DFT results

formula & space group & case & method & remark & result & experiment \\
\hline
monoclinic K₂CoF₂Br₂ & C2/m, No. 12 & ε_biax = -1% in the (001) plane & CHGNet 0.3.0 (machine-learned potential) & - & frequency of the lowest Γ-point optical mode (negative values denote imaginary frequencies) 35.94 1/cm & - \\
CuGa3As2Te2 & P-4m2 & +1% biaxial strain in the (110) plane & DFT-LDA & without LO-TO splitting & ω_max(Γ) 258 1/cm & - \\
rhombohedral KYSeTe & R3m, No. 160 & - & DFT-LDA & - & formation energy -1.7 eV atom⁻¹ & - \\
cubic TiRhCuAl & F-43m, No. 216 & - & DFT (PBEsol) & - & formation energy -0.6 eV atom⁻¹ & - \\
ZrAgInAl & Pmmm & - & DFT-LDA & - & formation energy -0.4 eV atom⁻¹ & - \\
Br3F & Cmc21 & at 6 GPa & DFT-LDA & without LO-TO splitting & ω_max(Γ) 289 1/cm & - \\
SC16 gallium arsenide & - & ε_biax = +2.25% in the (111) plane & CHGNet 0.3.0+D3(BJ) (machine-learned potential) & without LO-TO splitting & ω_max(Γ) 188 1/cm & unstrained GaAs (F-43m): highest zone-centre phonon = 268.2 cm⁻¹ (far-infrared ellipsometry) \\
cubic MgLaCu₂ & Fm-3m, No. 225 & ε_biax = +1.2% in the (111) plane & r2SCAN meta-GGA & without LO-TO splitting & ω_max(Γ) 229 1/cm & - \\
BaPdZn2Ge & Imm2 & at 2 GPa & BEEF-vdW & - & atomic volume 22 A^3/atom & - \\
Sc2Pd2Zn & Immm & - & r2SCAN meta-GGA & - & electron-phonon coupling strength λ 0.442; electronic mean free path at room temperature 5.046 nm & - \\
RbCoF6 & R-3m & - & PET-OMat-S (machine-learned potential) & - & frequency of the lowest Γ-point optical mode (negative values denote imaginary frequencies) -417.5 1/cm & - \\
rhombohedral silver aluminum sulfide & R-3m, No. 166 & - & HSE06 hybrid DFT & - & mass density 4.179 g/cm3; average distance from each atom to its closest neighbor 2.377 Å; lattice constant a 3.541 Å; unit-cell edge length c 21.85 Å; mean S-site bond distance (CN = 4) 2.398 Å & AgAlS2 (chalcopyrite, I-42d): density = 3.94 g/cm³ \\